DFT results

- Cu2Si2Sr [I4/mmm, tetragonal], compare: mixture: DFT-LDA volume V calculated within the local density approximation (LDA) 16.31 Å^3/atom, E_f (LDA) -0.423 eV per atom; vs observed: volume 17.64 Å³/atom (diffraction)
- CaSn3 [Pm-3m, cubic], compare: mixture: DFT-LDA volume V calculated within the local density approximation (LDA) 24.85 Å^3/atom, E_f (LDA) -0.478 eV per atom; vs observed: volume 26.49 Å³/atom (diffraction), formation enthalpy -43 kcal/mol (298 K)
- full-Heusler BiPd2Y, compare: mixture: DFT-LDA volume V calculated within the local density approximation (LDA) 19.36 Å^3/atom, E_f (LDA) -0.767 eV per atom
- LaP2Ru2 [I4/mmm, tetragonal], compare: elements: DFT-LDA volume V calculated within the local density approximation (LDA) 16.75 Å^3/atom, E_f (LDA) -1.098 eV per atom
- CuScSn [P6_3mc, hexagonal], compare: structure: DFT-LDA volume V calculated within the local density approximation (LDA) 17.90 Å^3/atom, E_f (LDA) -0.617 eV per atom
- In3Sr [I4/mcm, tetragonal], compare: mixture: DFT-LDA volume V calculated within the local density approximation (LDA) 25.94 Å^3/atom, E_f (LDA) -0.380 eV per atom
- AlAsO4 [Cmmm, orthorhombic], compare: structure: DFT-LDA volume V calculated within the local density approximation (LDA) 8.78 Å^3/atom, E_f (LDA) -2.353 eV per atom; vs observed: AlAsO4 (P3121): volume 13.61 Å³/atom (173 K, diffraction), formation enthalpy -1431.1 kJ/mol (298.15 K)
- Li4MoO5 [P-1], compare: structure: DFT-LDA volume V calculated within the local density approximation (LDA) 8.31 Å^3/atom, E_f (LDA) -2.415 eV per atom; vs observed: volume 8.91 Å³/atom (diffraction)